DFT results

According to PBEsol, Hf9Si9C16P2 (space group Cm) (close pair) (remark: doubtful) has a binding energy E_b of the defect pair (negative for attraction) of 2.549 eV. At the PBE level, Al3CuPt(11-20) (space group P3m1, trigonal) (t_film = 8.5 Å) shows an E_vac − E_F of 4.64 eV. According to vdW-DF-cx, O'3-NaNiO2 (space group C2/m) has a Fermi-surface average of v_F of 1.420 10⁵ m/s and a largest single-site spin moment (m_max) of 0.716 Bohr magnetons. In experiments on it, the ordered moment is 1 μB (monoclinic Jahn-Teller distorted layered structure, powder, for Ni, neutron diffraction). At the PBE+D3(BJ) level, a 2D sheet of AsNbS4 (space group Cm, monoclinic) (thickness 1 layer) (remark: doubtful) shows an E_vac − E_F of 5.76 eV. At the MS2 level, a neutral vacancy on the Si sublattice (10-fold site) in CoTiGe2Si2 (space group R3m, rhombohedral) (24-atom cell, μ_i = μ_i(pure element)) (remark: doubtful: it includes the strain energy of another functional's geometry) shows a formation energy E_f of 2.00 eV. According to PBE, a neutral Pt interstitial in PtNi3Ge2Si2 (space group Pm) (32-atom cell) has a mean density of states in a window of roughly ±0.4 eV centred on E_F of 0.316 states/eV per atom. According to LDA, a neutral vacancy on the Ti sublattice in α-titanium trichloride (32-atom host supercell, Ti-rich regime) (remark: doubtful: it includes the strain energy of another functional's geometry) has a formation energy E_f of 2.88 eV. At the PBEsol level, a neutral vacancy on the O sublattice (4-fold site) in cesium aluminum molybdate (CsAlMo2O8) (space group P-3m1, trigonal) (36-site supercell) shows an average displacement of first-nearest-neighbor atoms away from the defect site of 0.261 Å and a maximum host-atom displacement Δr_max of 0.261 Å.